First-principles data

compound; space group; system; functional; remark; result; measured
ordered ZnS₀.₇₅Te₀.₂₅; Cm; pressurized to 2 GPa; HSE06@PBE; -; theoretical band gap 1.78 eV; -
CGeSnV; R3m; pressurized to 8 GPa; rev-vdW-DF2; -; "lattice constant a 3.035 Å; lattice constant c 24.37 Å; density 6.516 g/cm³; mean distance to the nearest neighbour 2.142 Å; shortest distance from Sn to its first shell of neighbours 2.284 Å; longest distance from Sn to its first shell of neighbours 2.284 Å"; -
Ta2Nb3N5; P-6m2; -; PBE; -; "elastic constant C44 222.1 GPa; Poisson's ratio (Hill average) 0.217; longitudinal speed of sound in a polycrystal 7.604 km/s; transverse speed of sound in a polycrystal 4.573 km/s; elastic Debye temperature 678.3 K"; -
diboron trioxide (B₂O₃); R3̄c; +1% equibiaxial strain in (0001); rev-vdW-DF2; -; volume 10.2 Å³/atom; unstrained B2O3 (P3121): volume = 9.05 Å³/atom (diffraction)
Ge₃Ta₅; I4/mcm; +1% (001) biaxial strain, out-of-plane dimension fixed; r2SCAN; -; "mean distance to the nearest neighbour 2.651 Å; shortest distance from Ta to its first shell of neighbours 2.601 Å; longest distance from Ta to its first shell of neighbours 3.161 Å"; -
zinc-blende ZnS; F-43m; +1.5% shear strain between [001] and [110]; PBEsol; -; "mean distance to the nearest neighbour 2.316 Å; shortest distance from S to its first shell of neighbours 2.316 Å; longest distance from S to its first shell of neighbours 2.325 Å"; -
Bi₂SbTe₃; P3̄m1; -2.4% (0001) biaxial strain, out-of-plane dimension fixed; r2SCAN; -; "mean distance to the nearest neighbour 3.142 Å; shortest distance from Sb to its first shell of neighbours 3.119 Å; longest distance from Sb to its first shell of neighbours 3.119 Å"; -
ordered In₀.₆Ga₀.₄P₀.₆As₀.₄; R3m; -; PBEsol; -; "lattice constant a 4.092 Å; lattice constant c 50.30 Å; density 4.962 g/cm³; mean distance to the nearest neighbour 2.488 Å; shortest distance from In to its first shell of neighbours 2.524 Å; longest distance from In to its first shell of neighbours 2.568 Å"; -
Al₂Ga₃InN₆; P3m1; -2.25% (0001) biaxial strain, out-of-plane dimension fixed; PBEsol; -; "hole mass (harmonic mean over directions) 0.712 m_e; energy relative to the unstrained cell 17.34 meV/atom; mean in-plane stress, positive in tension -10.84 GPa"; -
antifluorite dimagnesium stannide; Fm3̄m; [001], [110] shear strain component = +3%; PBE; -; "mean distance to the nearest neighbour 2.924 Å; shortest distance from Mg to its first shell of neighbours 2.924 Å; longest distance from Mg to its first shell of neighbours 2.976 Å"; -
Eu₂Mn₂SbZn₃; Cmcm; -; PBE+U; -; "lattice constant a 4.573 Å; lattice constant b 16.61 Å; lattice constant c 9.375 Å"; -
Al₃As₂Sb; Imm2; +1% equibiaxial strain in (001); HSE06@PBE; -; theoretical smallest direct gap 1.715 eV; -
O₉Pb₃SnTi₂; P4mm; +1.5% (001) biaxial strain, out-of-plane dimension fixed; PBE; doubtful: it includes the strain energy of another functional's geometry; energy relative to the unstrained cell -9.143 meV/atom; -
As₃ErMn; Pbcm; -; PBE; -; formation energy -0.67 eV/atom; -
V3Fe2PbO8; Ama2; -; PBE+U; -; volume 15.4 Å³/atom; -
rhombohedral tetraaluminium tricarbide; -; -1.5% equibiaxial strain in (0001); PBEsol; -; "energy relative to the unstrained cell 7.327 meV/atom; mean in-plane stress, positive in tension -7.002 GPa"; -
Fe₃O₆Te; R3; -; MACE-MPA-0 (machine-learned potential); -; volume 11.9 Å³/atom; -
Fe₄Ru; Fmmm; [001], [100] shear strain component = +3.6%; PBEsol; -; "mean distance to the nearest neighbour 2.380 Å; shortest distance from Fe to its first shell of neighbours 2.353 Å; longest distance from Fe to its first shell of neighbours 2.950 Å"; -
AlIn₄N₂Sb₃; R3m; -; r2SCAN; -; volume 25.4 Å³/atom; -
bismuth sulphide (Bi₂S₃); -; atomically thin sheet; PBE+D3; -; theoretical smallest direct gap 1.508 eV; -
BaPt₄Zr; F4̄3m; -; PET-OMat-S (machine-learned potential); without LO-TO splitting; highest zone-center phonon 204 cm-1; -
ordered GaP₀.₂₅As₀.₅Sb₀.₂₅; I4̄2m; using the In₄PAs₂Sb cell parameters; PBEsol; without LO-TO splitting; highest zone-center phonon 249 cm-1; -
NiTiZn₂; P4/mmm; -; SevenNet-0 (machine-learned potential); doubtful: it relaxed to a cell whose proportions differ from the given one's by over 8%; formation energy -0.26 eV/atom; -
Al₂NP; P6̄m2; -; LDA; -; theoretical smallest direct gap 0.838 eV; -
WSeTe; P-6m2; -; PBE+D3(BJ); -; "density 9.841 g/cm³; mean distance to the nearest neighbour 2.633 Å; lattice constant a 3.385 Å; lattice constant c 13.28 Å; mean distance from the W site to its 6 nearest neighbours 2.633 Å"; -
ordered AlAs₀.₇₅Sb₀.₂₅; Pmm2; -1.6% equibiaxial strain in (100); PBE; -; theoretical smallest direct gap 0.966 eV; -
CoFeNiPt; Pmmm; -; revPBE; -; magnetic moment 1.40 μB/atom; CoFeNiPt (alloy, Fm-3m): saturation moment per atom = 1.452 μB (50 K, isothermal magnetization)
CaCl₄Mg; C2/m; uniaxial strain ε = +1% along [010]; PBE+D3(BJ); -; "longest distance from Cl to its first shell of neighbours 2.734 Å; mean transverse strain -0.282 %"; -
PbSc₂Zn; P4/mmm; uniaxial strain ε = +1.5% along [100]; LDA; -; "density of states within about 0.2 eV of the Fermi level 0.668 states/eV per atom; mean Fermi velocity 3.068 10⁵ m/s"; -
C₇HfTa₄W₂; R3m; +0.75% equibiaxial strain in (0001); r2SCAN; -; theoretical band gap 0.00 eV; -
HfMn₂; P6₃/mmc; -; LDA; -; "lattice constant a 4.779 Å; lattice constant c 7.948 Å; density 12.18 g/cm³; mean distance to the nearest neighbour 2.506 Å"; a = 4.995, c = 8.213 Å (diffraction)
O₁₀Ta₃V; Amm2; +0.8% equibiaxial strain in (001); PBEsol; doubtful; electron effective mass 1.24 m_e; -